r2SCAN predicts that Sc2ZnO4 (space group R3m) (at 8 GPa) has a cell volume per atom of 11.7 A^3/atom. r2SCAN predicts that Li2Nb2Se3Te (space group P3m1) has a lowest optical phonon frequency at Γ (imaginary shown as negative) of 40.77 cm⁻¹. rev-vdW-DF2 gives SnTiPtSe6 (space group R3) a density of states within about 0.4 eV of the Fermi energy of 0.393 states/eV per atom and a Γ-point frequency of the computational cell's topmost phonon branch of 229.7 cm⁻¹. HSE06 gives HfSn2O6 (space group P-31m) (-1.2% uniaxial strain along [0001]) a calculated smallest valence-to-conduction band gap at the same k-point of 4.817 eV, an E_strain of 0.904 meV/atom and a stress along the uniaxial loading direction (positive for tension) of -1.987 GPa. HSE06 predicts that BaRhCoP2 (space group I-4m2) has a cell volume per atom of 18.3 A^3/atom. r2SCAN gives Hf4BN3 (space group Pm-3m) (remark: doubtful: two programs disagree under PBEsol) a formation energy from the elements of -1.67 eV atom⁻¹. SevenNet-0 (machine-learned potential) gives NaCuHgSnSe4 (space group I-4) (-1.2% biaxial strain in the (110) plane) a lowest optical phonon frequency at Γ (imaginary shown as negative) of 26.08 cm⁻¹. PBEsol predicts that Mg3ZnSi2O8 (space group R-3m) has a B_0 of 187 GPa. PBEsol gives CuPtAgAl (space group F-43m) (remark: doubtful: the cell is unstable against strain in DFT) an elastic modulus C11 of 157.9 GPa, an elastic modulus C12 of 173.7 GPa and an elastic modulus C44 of 53.14 GPa. BLYP predicts that NiAuCu2 (space group R3m) has a formation energy from the elements of 0.14 eV atom⁻¹. r2SCAN predicts that Ag2ZnSnSTe3 (space group Cm) has a cell volume per atom of 29.6 A^3/atom. r2SCAN gives beta-Co2As2O7 (at 15 GPa) (remark: doubtful: the cells may be in different spin or electronic states, so their differences needn't come from the stated change) a cell volume per atom of 10.6 A^3/atom. Experiment gives Co2As2O7 (P-1) at ambient pressure a volume of 11.81 Å³/atom (295 K, diffraction).